First-principles data

Within r²SCAN, Y₂Sc₂Se₃S in Pm, No. 6 (-3% (001) biaxial strain) is found to have a length of lattice vector a of 6.474 Å, a lattice constant b of 3.724 Å, a cell length c of 7.239 Å, a density ρ of 5.352 g/cm³, a mean nearest-neighbour distance of 2.659 Å and a d_min(Y–first shell) of 2.735 Å.
Within HSE, Hf₂VMo₂ in R3̄m, No. 166 (+3.6% uniaxial deformation along [112̄0]) (remark: without LO-TO splitting) is found to have a highest Γ-point phonon frequency of 235 cm^-1.
Within vdW-DF2, Ti₃Ru in Immm, No. 71 is found to have a calculated band gap E_g of 0.00 eV.
Nb3Ir in Pm-3n (-0.5% biaxial strain in the (001) plane) was studied in MACE-MPA-0 (machine-learned potential), where its average volume per atom equals 17.3 Å3/atom. As measured, unstrained Nb3Ir (Pm-3n) has a volume of 16.89 Å³/atom (diffraction).
Within HSE, indium orthoniobate (InNbO₄) in Pnc2, No. 30 (+1.2% (001) biaxial strain) is found to have a calculated band gap E_g of 4.75 eV.
Within r²SCAN, Ta₃VSn₄ in Amm2, No. 38 is found to have a density ρ of 10.23 g/cm³, a mean nearest-neighbour distance of 2.811 Å, a length of lattice vector a of 4.797 Å, a lattice constant b of 4.799 Å, a cell length c of 15.07 Å and a mean interatomic distance between vanadium and its 13 nearest neighbouring atoms of 3.014 Å.
NaBiOTe in P4/nmm, No. 129 was studied in MVS, where its electron band mass equals 0.22 m_e.
Al5NP4 in R3m was studied in GGA-PBEsol (remark: doubtful), where its ε_∞ (isotropic average) equals 8.340 and its n_avg (long-wavelength limit, mean over directions) equals 2.888.
CdHg₄SeTe₄ in R3m, No. 160 was studied in r2SCAN+D3(BJ), where its formation energy from the elements equals -0.25 eV/atom.
Within rVV10, 1T-manganese diselenide in P3̄m1, No. 164 (remark: without LO-TO splitting) is found to have a highest Γ-point phonon frequency of 270 cm^-1.
Within AM05, Ti2NbSn in Cmcm is found to have a DOS within ~0.2 eV of E_F of 0.913 states/eV per atom.
Lu2BiSbO6 in R3 (+0.5% biaxial strain in the (0001) plane) was studied in r²SCAN (remark: doubtful), where its min. optical phonon freq. at Γ (imag. as negative) equals 22.78 cm^-1, its ε_∞ (isotropic average) equals 3.987, its n_avg (long-wavelength limit, mean over directions) equals 1.997 and its extraordinary minus ordinary refractive index equals -0.056.
Within GGA-PBEsol, BaCdS2O8 in R-3 is found to have a static k value of 9.1.
2H-silver aluminium oxide (+2% uniaxial deformation along [0001]) was studied in PBEsol+D3(BJ), where its E_strain equals 6.369 meV/atom and its uniaxial stress (+ tensile, − compressive) equals 9.397 GPa.
Within GGA-PBEsol, SrSc₂ZrO₆ in P3̄m1, No. 164 is found to have an average volume per atom of 13.4 Å3/atom.
MnCo₂ in Fd3̄m, No. 227 was studied in r²SCAN, where its calculated band gap E_g equals 0.00 eV.
MgHg₂ZnTe₄ in Pmm2, No. 25 (lattice fixed to that of CdHg₂ZnTe₄) was studied in evGW0@r2SCAN, where its calculated minimum direct band gap equals 1.149 eV.
1T-tantalum disulphide (+1.2% uniaxial deformation along [112̄0]) was studied in r2SCAN+D3(BJ), where its DOS within ~0.2 eV of E_F equals 0.523 states/eV per atom, its mean magnitude of the group velocity on the Fermi surface equals 5.174 10⁵ m/s, its E_strain equals 1.385 meV/atom and its uniaxial stress (+ tensile, − compressive) equals 1.821 GPa.
Within HSE, TaPd₃Si₂ in P4/mmm, No. 123 is found to have a DOS within ~0.4 eV of E_F of 0.492 states/eV per atom.
Within HISS, KRbLaYTeS₃ in Pm, No. 6 is found to have a directional harmonic mean hole mass ⟨1/m_h*⟩⁻¹ of 0.553 m_e, a G_VRH of 21.90 GPa, a VRH Young's modulus of 54.83 GPa, a frequency of the highest optical mode at Γ in the computed cell of 255.0 cm^-1, an energy relative to the composition-weighted average of KRbLaYTe₄ and KRbLaYS₄ in their P2/m forms of 19.17 meV/atom and a Poisson's ratio (Hill) of 0.252.
Within DD-r2SCANH, tetragonal scheelite bismuth vanadium tetraoxide in I4₁/a, No. 88 is found to have a calculated minimum direct band gap of 3.603 eV.
Zr₂Sn in I4/mmm, No. 139 was studied in mBEEF, where its average volume per atom equals 22.1 Å3/atom.
PtPdSe4 in C2/m (-1.5% biaxial strain in the (100) plane) was studied in mTASK, where its DOS within ~0.2 eV of E_F equals 0.241 states/eV per atom.
ScInGa₂N₄ in C2/m, No. 12 was studied in GGA-PBEsol, where its formation energy from the elements equals -0.53 eV/atom.
Within r²SCAN, Sr₂CdO₃ in Immm, No. 71 (lattice fixed to that of Ca₂CdO₃) is found to have a mean nearest-neighbour distance of 2.182 Å and an average distance from the Sr site to its first coordination shell of 2.334 Å.
In₄Al₃P₆Sb in Cm, No. 8 was studied in PET-OMAD-S (machine-learned potential), where its Debye characteristic temperature from elastic data equals 315.8 K.
Ga₅C₃N in P6₃mc, No. 186 was studied in GGA-PBEsol, where its Debye characteristic temperature from elastic data equals 585.8 K.
AgGa3 in P4/mmm was studied in r²SCAN (remark: without LO-TO splitting), where its highest Γ-point phonon frequency equals 156 cm^-1.
Within r2SCAN+D3(BJ)-ATM, InSb in I41/amd is found to have a DOS within ~0.2 eV of E_F of 0.493 states/eV per atom.
Within HSE, Ba₂ScAsO₆ in Fm3̄m, No. 225 is found to have a calculated band gap E_g of 4.64 eV.
Within GGA-PBEsol, CsYTe2 in R3m is found to have a static k value of 13.2.
Within r2SCANh, Ag2CuTaTe4 in P-42m (at 3 GPa) is found to have a calculated band gap E_g of 1.73 eV.